L10 FePd in #123 by GGA-PBEsol => V/N 13.3 Å³/atom
PdTaNbSe6 in #8, +1.5% biaxial strain in the (001) plane by r²SCAN+rVV10 => V/N 22.8 Å³/atom
LiBiHf2O6 in #146 by GGA-PBEsol => V/N 12.8 Å³/atom
GaAlSb2 in #8, +3% uniaxial strain along [010] by r2SCAN meta-GGA => V/N 29.7 Å³/atom
MnZn2Te3 in #8, -1.6% uniaxial strain along [100] by GGA-PBE => V/N 29.8 Å³/atom
TiMoCo2Si2 in #31 by MACE-MPA-0 (machine-learned potential) => V/N 12.6 Å³/atom
CSi2O6 in #5 by revPBE => V/N 10.7 Å³/atom
Mn3NiN in #221 by PET-OMat-S (machine-learned potential) => V/N 11.3 Å³/atom; vs experiment: volume = 11.74 Å³/atom (diffraction)
CuAu-I ordered InGaAs2, +0.75% biaxial strain in the (001) plane by r2SCAN meta-GGA => V/N 25.7 Å³/atom
Sr2ZrTiO6 in #123, at 2 GPa by PET-MAD-S 1.6 (machine-learned potential) => V/N 13.0 Å³/atom
MgSiO3 in #8, +1.5% biaxial strain in the (100) plane by SevenNet-0 (machine-learned potential) (remark: doubtful: it relaxed to a cell whose proportions differ from the given one's by over 8%) => V/N 10.7 Å³/atom; vs experiment: unstrained MgSiO3 (Pbca): volume = 10.41 Å³/atom (diffraction)
HfPdPb in #63, at 10 GPa by GGA-PBE => V/N 18.9 Å³/atom